First-principles data

At the r²SCAN+DMFT at 600 K level, V₂B₂O₅ (space group Pna2₁, No. 33) shows a magnetic-ion contribution to the states at the poorer edge of the DMFT gap (0 if there is no gap or a wide band sets it) of 91 %.
According to r²SCAN+U, Mn₃Fe₉O₁₆ (manganese iron oxide) (space group P2₁/m, No. 11) has a shear modulus of 65 GPa and a Young's modulus (Y) of 172 GPa.
According to PBE0, LiBO₂ (space group Pna2₁, No. 33) has a computed direct gap Eg^dir of 11.18 eV, a ρ of 2.89 g cm⁻³ and a signed distance to the hull of all other phases (positive above) of -23 meV per atom. Measurements on LiBO2 (P21/c) find an optical gap of 7.56 eV (vacuum-UV transmission cutoff). Measurements on LiBO2 (phase not stated) find a density of 2.18 g/cm³ (298 K, monoclinic).
At the DFT-r2SCAN level, LiMoO₃ (lithium molybdenum oxide) (space group R3c, No. 161) shows an average volume per atom of 10 A^3/atom.